Simulation summary

When YSr₂ in No. 166 is calculated with PBEsol, the volume is 42.0 Å³/atom.
We ran r²SCAN on NiCeO₃ in No. 167 (remark: doubtful) and found that its volume is 11.4 Å³/atom.
We ran Tersoff (force field) on wurtzite beryllium monoxide in No. 186 ([112̄0] axis strained uniaxially by +2%) and found that its volume is 7.5 Å³/atom. Experiment gives unstrained BeO (P63mc) a volume of 6.90 Å³/atom (diffraction).
We ran vdW-DF-C09 on Bi₂In₂AuAg in No. 22 and found that its volume is 24.8 Å³/atom.
We ran r²SCAN on AlSn₃Ca₂ in No. 1 and found that its volume is 26.8 Å³/atom.
When HgCdSe₂ in No. 8 is calculated with PBEsol, the volume is 28.5 Å³/atom.
We ran PET-OMat-S (machine-learned potential) on FeVSb in No. 216 and found that its volume is 16.2 Å³/atom.
We ran Stillinger-Weber (force field) on Hg₂Cd₄Se₂TeS₃ in No. 5 and found that its volume is 27.3 Å³/atom.